Computed values

Crystal & Space group & Method & Result & observed \\
\hline
Co₂VGa & Fm3̄m & vdW-DF3-opt2 & unit-cell edge length a 5.719 angstrom & a = 5.779 Å (Heusler) \\
Ag3CuS2 & I41/amd & DFT-HSE06 & unit-cell edge length a 8.937 angstrom; lattice parameter c 11.579 angstrom & a = 8.633, c = 11.743 Å (jalpaite) \\
CsCl-type ammonium chloride & P4̄3m & PBE+D3 & unit-cell edge length a 3.809 angstrom & - \\
chromium gallium carbide (Cr₂GaC) & P6₃/mmc & optB88-vdW & unit-cell edge length a 2.885 angstrom; lattice parameter c 12.461 angstrom & a = 2.88, c = 12.61 Å (MAX phase) \\
CsGdZnTe₃ & Cmcm & DFT (LDA) & unit-cell edge length a 4.313 angstrom; b lattice parameter 16.338 angstrom; lattice parameter c 11.436 angstrom & a = 4.416, b = 16.715, c = 11.699 Å (153 K, diffraction, on the paper's own axes) \\
Bi₄GeTe₇ & P3̄m1 & OFR2 & unit-cell edge length a 4.340 angstrom; lattice parameter c 24.232 angstrom & a = 4.348, c = 23.92 Å \\
Th3P4-type La₃S₄ & - & DFT-HSE06 & unit-cell edge length a 8.715 angstrom & a = 8.748 Å (Th3P4 type) \\
francisite (BiCu₃O₂(SeO₃)₂Cl) & - & r2SCANh & unit-cell edge length a 6.319 angstrom; b lattice parameter 9.639 angstrom; lattice parameter c 7.268 angstrom & a = 6.354, b = 9.63, c = 7.22 Å (diffraction, on the paper's own axes) \\
CsBa₂SnS₄Cl & P2₁/c & AM05 & unit-cell edge length a 9.981 angstrom; b lattice parameter 8.871 angstrom; lattice parameter c 12.610 angstrom; beta 91.06 degrees & - \\
In(OH)3 & R-3 & LAK & unit-cell edge length a 11.435 angstrom; lattice parameter c 6.920 angstrom & - \\
layered perovskite lanthanum dititanate & P2₁ & r2SCAN+D4 & unit-cell edge length a 7.772 angstrom; b lattice parameter 5.548 angstrom; lattice parameter c 13.031 angstrom; beta 98.60 degrees & a = 7.81, b = 5.55, c = 13.02 Å (X-ray diffraction, on the paper's own axes) \\
YNiC₂ & Amm2 & r2SCAN0 & unit-cell edge length a 3.591 angstrom; b lattice parameter 4.448 angstrom; lattice parameter c 5.989 angstrom & a = 3.573, b = 4.508, c = 6.035 Å (orthorhombic CeNiC2-type, Amm2 setting, powder XRD, on the paper's own axes) \\
rhodium silicide (RhSi) & P2₁/c & r2SCAN+D3 & unit-cell edge length a 4.548 angstrom; b lattice parameter 4.561 angstrom; lattice parameter c 5.532 angstrom; beta 115.56 degrees & a = 4.589, b = 4.573, c = 5.524 Å (powder, on the paper's own axes) \\
Tl₂Cu₂SnS₄ & Ibam & revPBE & unit-cell edge length a 5.376 angstrom; b lattice parameter 11.929 angstrom; lattice parameter c 14.009 angstrom & a = 5.379, b = 11.268, c = 13.413 Å (175 K, diffraction, on the paper's own axes) \\
delta-yttrium(III) sulfide & - & vdW-DF3-opt2 & unit-cell edge length a 10.147 angstrom; b lattice parameter 3.997 angstrom; lattice parameter c 17.509 angstrom; beta 98.68 degrees & - \\
iridarsenite (IrAs2) & P21/c & vdW-DF3-opt2 & unit-cell edge length a 6.107 angstrom; b lattice parameter 6.119 angstrom; lattice parameter c 6.213 angstrom; beta 113.12 degrees & a = 6.055, b = 6.072, c = 6.159 Å (powder, on the paper's own axes) \\